Task: estimate the TM result for GeSi5C2 (P3m1).
Answer: average volume per atom 14.5 A^3/atom

Q: What does MACE-MPA-0 (machine-learned potential) give for calcium cerium zirconium oxide (CaCe₂ZrO₆) (R-3, no. 148)?
A: The average volume per atom is 15.5 A^3/atom.

Task: estimate the optB88-vdW result for MgPbF6 (R-3).
Answer: average volume per atom 13.5 A^3/atom
Experiment gives MgPbF6 (R-3) a volume of 13.88 Å³/atom (diffraction).

Task: estimate the r2SCAN meta-GGA result for intermetallic PdSn (P6₃/mmc, no. 194).
Answer: average volume per atom 20.1 A^3/atom
Measurements on PdSn (Pnma) find a volume of 18.74 Å³/atom (diffraction).

Task: estimate the DFT (PBEsol) result for Fe3TiSi2 (P-3m1).
Answer: average volume per atom 10.8 A^3/atom

Task: estimate the DFT-LDA result for Ga3AlBP5 (Imm2).
Answer: average volume per atom 17.9 A^3/atom

Task: estimate the r2SCAN0 result for thallium palladium oxide (Tl₂PdO₂) (Cmc2₁, no. 36).
Answer: average volume per atom 20.2 A^3/atom

Task: estimate the DFT-LDA result for HfGa2 (Cmcm).
Answer: average volume per atom 17.0 A^3/atom
As measured, HfGa2 (I41/amd) has a volume of 17.36 Å³/atom (diffraction).

Q: What does PET-OMAD-S (machine-learned potential) give for B₂PAs (I-42d, no. 122)?
A: The average volume per atom is 12.5 A^3/atom.

Q: What does PET-OMat-S (machine-learned potential) give for ordered Pb₂SnSe₀.₅S₀.₅Te₂ (Cm, no. 8)?
A: The average volume per atom is 32.5 A^3/atom.

Q: What does GFN1-xTB (tight binding) give for β-copper(I) tetraiodomercurate(II) (under uniaxial strain of -3% in the [001] direction)?
A: The average volume per atom is 33.2 A^3/atom.
When unstrained Cu2HgI4 (I-42m) is measured, the volume is 32.45 Å³/atom (diffraction).

Task: estimate the DFT (PBEsol) result for BiGa₂Ir₄Nb₄Sb (I-4, no. 82).
Answer: average volume per atom 18.9 A^3/atom

Task: estimate the r2SCAN meta-GGA result for potassium thallium indium bromide (KTl₂InBr₄) (P2/m, no. 10).
Answer: average volume per atom 36.8 A^3/atom

Q: What does r2SCAN+D3(BJ) give for Bi₂O₂Te (bismuth oxytelluride) (I4/mmm, no. 139)?
A: The average volume per atom is 20.0 A^3/atom.

Task: estimate the EAM (force field) result for Co3PtNi2 (P3m1).
Answer: average volume per atom 11.7 A^3/atom

Q: What does PET-MAD-S 1.6 (machine-learned potential) give for intermetallic ZrAuCu₄ (F-43m, no. 216) (biaxially strained by -1.6% in the (111) plane)?
A: The average volume per atom is 13.4 A^3/atom.